Calculations on BaCl2 [P-62m] with MACE-MPA-0 (machine-learned potential) yield a formation energy from the elements of -2.66 eV atom⁻¹. In experiments on BaCl2 (Pnma), the formation enthalpy is -860 kJ/mol, or -2.97 eV/atom (standard enthalpy, from Born-Haber cycle data).
With PBEsol, we obtain for a neutral Si interstitial in FePtSi4 [R-3m] (24-atom cell) a maximum host-atom displacement of 0.336 angstrom.
Calculations on Cl substituting for O in tetragonal scheelite BiVO4 [I41/a] (3.12% Cl) with PBEsol yield a total magnetic moment per cell of 1 μ_B.
With PBE+D3(BJ), we obtain for a sheet of WSSe [R3m] (1 layer) an energy of cleavage of 0.58 J/m².
With HSE06@PBE, we obtain for the (10-10) surface of wurtzite ZnO [P63mc] (5.7 Å film) a calculated smallest valence-to-conduction band gap at the same k-point of 2.966 eV. Measurements on bulk ZnO (P63mc) find a band gap of 3.2 eV (bulk).
With PBEsol, we obtain for zinc-blende InAs [F-43m] (remark: doubtful) a longitudinal wave velocity of the polycrystalline aggregate of 3.934 km/s, a transverse elastic wave velocity in the polycrystal of 2.025 km/s and a Debye temperature from elastic wave velocities of 221.6 K. In the lab, it shows a longitudinal speed of sound of 4.28 km/s, a transverse speed of sound of 2.35 km/s and a Debye temperature of 249 K (sphalerite, 0 K).
Calculations on the Al₂CoNi₂Ti (010) surface [Amm2] (d_slab = 4.1 Å) with LDA yield a vacuum work function of 4.57 eV.
Calculations on the (0001) surface of geikielite (MgTiO3) [R-3] (4.7 Å film) with PBE yield an IP of 4.12 eV.
Calculations on HfPbS₃ [Pnma] with PET-OMAD-S+D3(BJ) (machine-learned potential) yield a cell volume per atom of 21.4 Å^3/atom. When it is measured, the volume is 23.40 Å³/atom (diffraction).
Calculations on the (11-20) surface of Cd3HgZnTe5 [R3m] (4.6 Å film) with PBE yield a calculated E_gap of 1.80 eV.
With PBEsol, we obtain for the Li₂Sn₅ (100) surface [P4/mbm] (d_slab = 10.2 Å) a vacuum work function of 3.89 eV.
Calculations on a neutral N vacancy (site 1 of 3) in ZrTi7N4 [Amm2] (24-atom cell) with r2SCAN yield a density of states within about 0.4 eV of the Fermi energy of 0.578 states/eV per atom.
With PBE, we obtain for the GaInSb₂ (112̄0) surface [P3m1] (d_slab = 9.1 Å) an IP of 4.76 eV.
With PBE, we obtain for the AgAl (101̄0) surface [P3̄m1] (d_slab = 5.1 Å) (remark: doubtful) a density of states within about 0.2 eV of the Fermi energy of 0.388 states/eV per atom.
With optB88-vdW, we obtain for AsNbPTa [Imm2] a density of states within about 0.2 eV of the Fermi energy of 0.160 states/eV per atom.
Calculations on the GeNiPt (100) surface [Pmmn] (d_slab = 9.8 Å) with r2SCAN yield a density of states within about 0.2 eV of the Fermi energy of 0.503 states/eV per atom.
Calculations on Hf₂N₅NbZr₂ [C2/m] with SevenNet-0 (machine-learned potential) yield a bulk modulus B0 of 290 GPa.
Calculations on the AsBiGaIn (112̄0) surface [R3m] (d_slab = 13.2 Å) with r2SCAN yield an electron affinity (EA) of 4.07 eV.
Calculations on a nanosheet of BiSbSeTe₂ [Pm] (2 layers thick) with rev-vdW-DF2 (remark: doubtful) yield an IP of 5.04 eV.
Calculations on Al3In [I4/mmm] with PBEsol yield a formation energy from the elements of 0.13 eV atom⁻¹.
Calculations on the rocksalt SrTe (110) surface [Fm3̄m] (d_slab = 4.7 Å) with PET-OMat-S (machine-learned potential) yield a surface energy γ of 0.45 J/m².
Calculations on a Se(Sb) center (next to 1 Al and 3 Ga) in Al₂AsGaSb₂ [P3m1] (1 in every 8 substituted) with HSE06 (remark: doubtful) yield a total magnetic moment per cell of 0.000 μ_B and a max. atomic spin moment ms of 0.000 μ_B.
With r2SCAN+D3(BJ)-ATM, we obtain for a neutral Auᵢ center in Au₄Th₃ [R3̄] (28-atom supercell, Au-rich conditions) (remark: doubtful: it includes the strain energy of another functional's geometry) an E_form of 0.79 eV.
With PBE, we obtain for CGe₆Si [P3m1] a cell parameter a of 3.857 angstrom and a length of lattice vector c of 12.70 angstrom.